DFT results

MgSiSe3 in R-3 by PBEsol → calculated VBM–CBM gap 0.72 eV
AlGaSb2 in P-4m2 by HSE06 → calculated VBM–CBM gap 1.01 eV
HfSiS in P4/nmm by PBEsol → calculated VBM–CBM gap 0.00 eV [experimental value: band gap = 0 eV (PbFCl-type tetragonal, metallic, no gap)]
TiSi2C3 in I-4m2, (001)-plane biaxial strain: +1%, cell clamped out of plane by HSE06 → calculated VBM–CBM gap 1.66 eV